Within r²SCAN, Y4InAlO (Cmcm) is found to have a formation energy of -1.2 eV per atom.

ScMnB4 (P6/mmm) was studied in r²SCAN, where its formation energy equals -0.6 eV per atom.

Zn3Ta14S24 (P1) was studied in r²SCAN, where its formation energy equals -1.2 eV per atom.

BaLaBi (I4/mmm) was studied in r²SCAN+rVV10, where its formation energy equals -1.0 eV per atom.

Fe2CoRh (P4/mmm) was studied in r²SCAN, where its formation energy equals -0.2 eV per atom.

Cs3K(SeO3)2 (P-3m1) was studied in r²SCAN, where its formation energy equals -1.6 eV per atom.

Within r²SCAN, V2Pd3 (I4/mmm) is found to have a formation energy of -0.3 eV per atom.

Within r²SCAN, Tl3Cu3V2S8 (C2) is found to have a formation energy of -0.7 eV per atom.

Within r²SCAN, Ni3RhCu (P21/m) is found to have a formation energy of 0.1 eV per atom.

MgTiO3 (I4/mcm) was studied in r²SCAN, where its formation energy equals -3.0 eV per atom. Measurements on MgTiO3 (R-3) find a formation enthalpy of -1570 kJ/mol (298 K, Kubaschewski's thermochemical tables).

Within r²SCAN, RhZnGa (C2/m) is found to have a formation energy of -0.4 eV per atom.

Sr2Pd12Ga7 (P-6) was studied in r²SCAN, where its formation energy equals -0.7 eV per atom.

Dy2Ni2Al (Immm) was studied in r²SCAN, where its formation energy equals -0.6 eV per atom.

RbNiH3 (P63/mmc) was studied in r²SCAN, where its formation energy equals -0.3 eV per atom.

Bi2CdGeO6 (P21/c) was studied in r²SCAN, where its formation energy equals -1.5 eV per atom.

Within r²SCAN, VPd14Ag (P4/mmm) is found to have a formation energy of -0.1 eV per atom.